First-principles data

Formula & Space group & Case & measured & Theory & Remark & Calculated E$_{g}$ [eV] \\
\hline
ordered In$_{0.25}$Ga$_{0.75}$Se & #8 & atomically thin sheet, 1 layer thick & - & HSE06@PBE & - & 2.6 \\
(001)-oriented TiGeO$_{4}$ surface & #14 & d$_{slab}$ = 4.9 Å & - & HSE06 hybrid DFT & - & 4.2 \\
(100)-oriented SiO$_{2}$ surface & #4 & d$_{slab}$ = 13.0 Å & bulk SiO2 (amorphous, fused silica): band gap 8.7 eV & r²SCAN+D3(BJ) & - & 2.6 \\
In$_{3}$Al$_{2}$GaZn$_{3}$O$_{12}$ & #8 & - & - & DFT (PBEsol) & - & 1.4 \\
VP & - & (10$\bar{1}$0)-oriented slab, thickness ~8 Å, S replacing the outermost P atoms & - & WC & - & 0.0 \\
ScCu2InO4 & P-3m1 & (11-20) surface, 4.8 Å film & - & DFT-LDA & - & 0.5 \\
Nb6AlSn & Pm-3 & - & - & r²SCAN+rVV10 & - & 0.0 \\
antifluorite Mg2Sn & Fm-3m & (111) surface, 7.9 Å film & bulk Mg2Sn (antifluorite, Fm-3m): band gap 0.32 eV & revPBE & - & 0.3 \\
MgZnSSe & P3m1 & - & - & HSEsol & - & 3.0 \\
GaInO$_{3}$ & #148 & - & GaInO3 (β-Ga2O3 type, C2/m): band gap 3.3 eV (approximate) & DFT-LDA & - & 1.4 \\
Sb$_{2}$Te$_{3}$ & #166 & atomically thin sheet, 3 layers thick & bulk Sb2Te3 (R-3m): band gap 0.3 eV (300 K) & PBE+D3(BJ) & - & 0.3 \\
ordered GeTe$_{0.5}$S$_{0.5}$ & #6 & - & - & HSE06 hybrid DFT & doubtful & 0.8 \\
InAl2P2As & Imm2 & (100) surface, 8.0 Å film & - & HSE06@PBE & - & 2.0 \\
(001)-oriented rutile GeO$_{2}$ surface & - & d$_{slab}$ = 5.8 Å & bulk GeO2 (rutile, P42/mnm): band gap 4.6 eV (single crystal, spectroscopic ellipsometry) & DFT (PBEsol) & - & 2.3 \\
(11$\bar{2}$0)-oriented ordered Ga$_{0.2}$Al$_{0.8}$P surface & #160 & d$_{slab}$ = 5.8 Å & - & HSE03 & - & 0.9 \\
BaSrTiSnO$_{6}$ & #216 & - & - & PBE0 & - & 5.5 \\